{"compound": "GaBeB3O7", "space_group": "C2/m, no. 12", "method": "HSE06", "volume [Å³/atom]": 7.5}
{"compound": "Al4ZnAs4Se", "space_group": "R3m, no. 160", "method": "r2SCAN", "volume [Å³/atom]": 22.9}
{"compound": "Ta14CsSi14N35", "space_group": "P-6, no. 174", "method": "r2SCAN", "volume [Å³/atom]": 13.0}
{"compound": "KOH", "space_group": "P21/c", "method": "r2SCAN", "volume [Å³/atom]": 13.6, "observed": "volume 14.04 Å³/atom (diffraction)"}
{"compound": "PdBa2GeSi2", "space_group": "Pmm2, no. 25", "method": "optB88-vdW", "volume [Å³/atom]": 26.4}
{"compound": "VO(AsO4)", "space_group": "P21/c", "method": "r2SCAN+rVV10", "volume [Å³/atom]": 13.0}
{"compound": "YCoSi2", "space_group": "P63/mmc", "method": "r2SCAN", "volume [Å³/atom]": 15.9}
{"compound": "Cu(NO3)2", "space_group": "P21/c", "method": "r2SCAN+U+rVV10", "volume [Å³/atom]": 12.0, "observed": "Cu(NO3)2 (Pmn21): volume 12.92 Å³/atom (diffraction)"}
{"compound": "VRe5N3", "space_group": "P63mc", "method": "r2SCAN", "volume [Å³/atom]": 11.1}
{"compound": "diniobium pentoxide (Nb2O5)", "space_group": "C2/c, no. 15", "method": "HSE06", "volume [Å³/atom]": 13.8, "observed": "volume 11.91 Å³/atom (diffraction)"}
{"compound": "BaCa2Cl6", "space_group": "P-31m", "method": "r2SCAN", "volume [Å³/atom]": 31.7}
{"compound": "GaZnSbTe", "space_group": "Pmm2, no. 25", "method": "r2SCAN+rVV10", "volume [Å³/atom]": 28.5}
{"compound": "Mn3Li4Si2", "space_group": "Pm, no. 6", "method": "PBEsol", "volume [Å³/atom]": 13.7}
{"compound": "Ca3N2", "space_group": "R-3c", "method": "r2SCAN", "volume [Å³/atom]": 18.1}
{"compound": "HfSeS", "space_group": "P3m1, no. 156", "method": "r2SCAN", "volume [Å³/atom]": 25.1}
{"compound": "cadmium hydroxide chloride (Cd(OH)Cl)", "space_group": "P6_3mc, no. 186", "method": "r2SCAN+rVV10", "volume [Å³/atom]": 14.7, "observed": "volume 14.87 Å³/atom (diffraction)"}